{"compound": "Pb₃Mg", "space_group": "Pm-3m", "method": "GGA-PBEsol", "Poisson's ratio (Voigt–Reuss–Hill average)": 0.378, "polycrystalline P-wave velocity [km/s]": 2.547, "polycrystalline transverse sound velocity [km/s]": 1.127, "Debye characteristic temperature from elastic data [K]": 124.8}
{"compound": "AgCo₅F₁₂", "space_group": "Cmmm", "method": "PBE+U", "maximum local spin moment [μ_B]": 2.840}
{"compound": "O3-ScNaO₂", "system": "+1.2% strain applied along the [0001] axis", "method": "GGA-PBE", "atomic volume [A^3/atom]": 12.1, "experiment": "unstrained ScNaO2 (R-3m): volume 11.77 Å³/atom (diffraction)"}
{"compound": "AlBNP", "space_group": "P-6m2", "system": "-2% biaxial strain in the (0001) plane", "method": "PBE+D3(BJ)", "atomic volume [A^3/atom]": 13.5}